First-principles data

At the Vashishta (force field) level, zinc-blende InP (space group F-43m) (-1% uniaxial strain along [110]) shows a mean atomic volume of 25 Å3/atom. When unstrained InP (F-43m) is measured, the volume is 25.27 Å³/atom (diffraction).
According to AM05, chalcopyrite copper aluminum disulfide (space group I4̄2d) has a calculated energy gap of 1.8 eV. Measurements on it find a band gap of 3.45 eV.
According to DFT-r2SCAN, MgCdZn₄O₆ (space group P2/m) (+0.8% biaxial strain parallel to (001)) has an electron band mass of 0.21 m_e.
At the DFT-PBEsol level, rock-salt silver iodide shows a mean atomic volume of 27 Å3/atom. Measurements on AgI (P6mm) find a volume of 34.45 Å³/atom (diffraction).
At the PET-OMAD-S (machine-learned potential) level, In₄AsPN₂ (space group P4̄2m) shows a C44 of 37.32 GPa, a Voigt-Reuss-Hill Poisson ratio ν_VRH of 0.308, a Vickers hardness predicted by an empirical model of 5.578 GPa, a polycrystalline P-wave velocity of 4.720 km/s, an isotropic aggregate VS of 2.487 km/s and an elastic Debye temperature θD of 301.9 K.
At the DFT-r2SCAN level, sodium molybdate (space group Fd3̄m) ([001] axis strained uniaxially by +1%) shows a total (electronic + ionic) dielectric constant of 6. When unstrained Na2MoO4 (Fd-3m) is measured, the static permittivity is 4.1 (ceramic, microwave, 13.394 GHz).
According to DFT-PBE, CoCuAl₂ (space group Cmme) (+3% biaxial strain parallel to (001)) has a length of lattice vector a of 5.171 angstrom, a b lattice parameter of 8.144 angstrom, a lattice parameter c of 4.978 angstrom, a mass density of 5.590 g cm⁻³, a mean nearest-neighbour (NN) spacing of 2.482 angstrom and a shortest Co–neighbor distance in the first coordination shell of 2.474 angstrom.
According to DFT-PBE, BaAlSiH (space group P3m1) (-1% biaxial strain in the (0001) plane) (remark: doubtful) has a total (electronic + ionic) dielectric constant of 19.
According to DFT (LDA), Nb₂SSe₃ (space group P3m1) (remark: doubtful: it includes the strain energy of another functional's geometry) has an E_form of -1.0 eV per atom.
According to DFT-PBEsol, YScAuGa (space group P-42m) has a mass density of 8.083 g cm⁻³, a mean nearest-neighbour (NN) spacing of 2.972 angstrom, a length of lattice vector a of 6.874 angstrom and a lattice parameter c of 6.967 angstrom.
According to SCAN, Ti3Pd3GeSi2 (space group P-62m) (-1.2% biaxial strain in the (0001) plane) has a N(E) within ~0.2 eV of EF of 0.492 states/eV per atom.
According to DFT-PBEsol, CdZn₃S₃Se (space group Pm) (+0.5% biaxial strain parallel to (001)) has a lowest optical phonon frequency at Γ (imaginary shown as negative) of 44.33 cm⁻¹, an average electronic part of the relative permittivity of 6.399 and a polarization-averaged long-wavelength refractive index of 2.530.